Computed values

vdW-DF2 run on RbMg4Sb3 [P4/mmm], at 8 GPa finished: volume = 26.7 Å³/atom
GFN1-xTB (tight binding) run on TiSe2 [Fd-3m] finished: volume = 20.9 Å³/atom [lab value: TiSe2 (P-3m1): volume 21.60 Å³/atom (diffraction)]
PET-OMat-S (machine-learned potential) run on C2 Mg1 Sb2 [P-3m1, #164] finished: volume = 18.9 Å³/atom
MACE-MPA-0 (machine-learned potential) run on strontium nickel silver silicide Sr2NiAgSi6 [Amm2, #38] finished: volume = 18.6 Å³/atom